Calculated properties

Crystal, Space group, System, Theory, Remark, Result, expt.
wurtzite GaP, -, (11-20) in-plane biaxial strain of +1.5%, GFN1-xTB (tight binding), without LO-TO splitting, highest phonon wavenumber at q = 0 (without LO–TO splitting) 299 1/cm, "unstrained GaP (F-43m): highest zone-centre phonon 366 cm⁻¹ (300 K, infrared reflectivity)"
ordered Al0.75In0.25P, P-43m, -, PET-OMAD-S (machine-learned potential), -, average volume per atom 21.6 Å³/atom, -
ordered ZnS0.25Se0.5Te0.25, P3m1, (0001) in-plane biaxial strain of +0.8%, revPBE, -, orientationally averaged effective hole mass (harmonic average) 0.289 m0, -
SrZrO3, Imma, -, HSE06, -, calculated E_g (direct) 5.254 eV, -